compound & space group & case & functional & remark & result & expt. \\
\hline
BiTe$_{2}$ & C2/m, no. 12 & sulfur-on-tellurium substitution (STe) (site 3 of 4), on 1 of 24 sublattice sites & HISS & doubtful: the k-points may have missed a band edge, or a crossing of bands & theoretical largest spacing between adjacent energy levels near the Fermi level 1.238 eV; theoretical E$_{LUMO}$ − E$_{HOMO}$ 1.238 eV & - \\
TiAu$_{3}$NaTe$_{4}$ & P-43m, no. 215 & selenium-on-tellurium substitution (SeTe), on 1 of 16 sublattice sites & r2SCAN+D3(BJ)-ATM & - & theoretical largest spacing between adjacent energy levels near the Fermi level 0.928 eV; theoretical E$_{LUMO}$ − E$_{HOMO}$ 0.928 eV & - \\
α-cristobalite GeO$_{2}$ & P4$_{1}$2$_{1}$2, no. 92 & lithium-on-germanium substitution (LiGe), on 1 of 8 sublattice sites & SCAN & - & theoretical largest spacing between adjacent energy levels near the Fermi level 2.984 eV; theoretical E$_{LUMO}$ − E$_{HOMO}$ 0.055 eV & undoped GeO2 (rutile, P42/mnm): band gap = 4.6 eV \\
thortveitite-type Lu$_{2}$Si$_{2}$O$_{7}$ & - & silver-on-lutetium substitution (AgLu), on 1 of 6 sublattice sites & hybrid DFT (HSE06) & - & theoretical largest spacing between adjacent energy levels near the Fermi level 4.142 eV; theoretical E$_{LUMO}$ − E$_{HOMO}$ 2.075 eV; cell spin magnetic moment 2 μ_B; highest spin moment of any atom 0.871 μ_B & undoped Lu2Si2O7 (C2/m): optical gap = 7.15 eV (10 K, exciton peak in synchrotron VUV luminescence excitation) \\
thortveitite (Sc2Si2O7) & C2/m & Se substituting for Sc, 1 in 8 & hybrid DFT (HSE06) & doubtful & theoretical largest spacing between adjacent energy levels near the Fermi level 2.159 eV & - \\
InLaOSe$_{2}$ & Aem2, no. 39 & yttrium-on-lanthanum substitution (YLa), on 1 of 8 sublattice sites & M06-SX & - & theoretical largest spacing between adjacent energy levels near the Fermi level 2.112 eV; theoretical E$_{LUMO}$ − E$_{HOMO}$ 2.112 eV & - \\
Ti5Pt3Ni2Ge5 & C2 & Ga substituting for Ge (site 1 of 3), 1 in 10 & hybrid DFT (HSE06) & - & theoretical largest spacing between adjacent energy levels near the Fermi level 0.905 eV; theoretical E$_{LUMO}$ − E$_{HOMO}$ 0.000 eV & - \\
SrY2F8 & P4/mmm & - & B3PW91 & - & theoretical largest spacing between adjacent energy levels near the Fermi level 9.312 eV; theoretical E$_{LUMO}$ − E$_{HOMO}$ 9.312 eV & - \\